First-principles data

1. ordered W0.5Mo0.5Se2 [P-6m2]: hybrid DFT (HSE06) theoretical largest energy gap near the Fermi level 1.435 eV, theoretical highest occupied to lowest unoccupied eigenvalue gap 1.435 eV [observed: W0.5Mo0.5Se2 (monolayer, P63/mmc): optical gap 1.65 eV (monolayer, 12 K, photoluminescence)]
2. AlGeTa4 [P4/mcc], titanium replacing tantalum (Ti_Ta), substituted fraction x = 1/16: DFT-LDA density of states N(E) averaged over approximately EF ± 0.4 eV 0.622 states/eV per atom
3. VPd9Zn2 [P4/mmm], neutral Zn vacancy, 48-atom cell: DFT (r2SCAN) mean radial displacement of the defect's first coordination shell (positive outward) -0.006 Å, maximum host-atom displacement 0.022 Å
4. TeO3 (tellurium(VI) oxide) [C2/m], 2D sheet, 3 layers thick: HSE06+D3 conduction-band effective mass 0.41 m₀
5. ordered In0.5Ga0.5P0.25Sb0.75 [P3m1], (11-20) surface plane, slab thickness = 8.7 Å: EV93 VBM depth below vacuum 4.55 eV
6. GaLa5Pd2 [Fmmm], neutral lanthanum monovacancy (V_La) (14-fold site), periodic cell with 32 atoms: hybrid DFT (HSE06) density of states N(E) averaged over approximately EF ± 0.4 eV 0.831 states/eV per atom
7. Co4Fe [P-6m2], palladium replacing cobalt (Pd_Co) (site 1 of 5), 12.5% Pd doping: DFT (PBEsol) unit-cell parameter a 2.510 Å, length of lattice vector c 20.27 Å, doped-site bond distance d_avg, averaged over the 12 nearest neighbours 2.580 Å, per-atom volume change ΔV/V0 6.751 %
8. B2C2HfSr [P-3m1], neutral hafnium monovacancy (V_Hf), pure-element reservoirs, 24-atom supercell: DFT (r2SCAN) E_f 1.39 eV